| Crystal | Space group | System | Method | Remark | Highest-frequency Γ mode without LO–TO splitting [cm^-1] | lab value |
|---|---|---|---|---|---|---|
| trigonal WSiC2 | P3m1 | - | GGA-PBEsol | without LO-TO splitting | 787 | - |
| GaTaAs2Br2 | Pm | - | PET-MAD-S 1.6+D3(BJ) (machine-learned potential) | without LO-TO splitting | 274 | - |
| GeSi3 | P3m1 | - | GFN1-xTB (tight binding) | without LO-TO splitting | 444 | Si0.75Ge0.25 (diamond-type random alloy, Fd-3m): highest zone-centre phonon = 502 cm⁻¹ (film, 300 K, Raman scattering) |
| wurtzite MgSe | P63mc | - | GGA-PBEsol | without LO-TO splitting | 289 | - |
| orthorhombic Na4Mg2SeS3 | Fmm2 | +4.5% uniaxial strain along [010], other dimensions held | GGA-PBEsol | without LO-TO splitting | 316 | - |
| tetragonal Al2Cu | I4/mmm | at 3 GPa | GGA-PBEsol | without LO-TO splitting | 293 | - |
| Li2AgSn | Fm-3m | - | RPBE | without LO-TO splitting | 308 | - |
| InSe | - | 2D slab | GGA-PBEsol | without LO-TO splitting | 228 | - |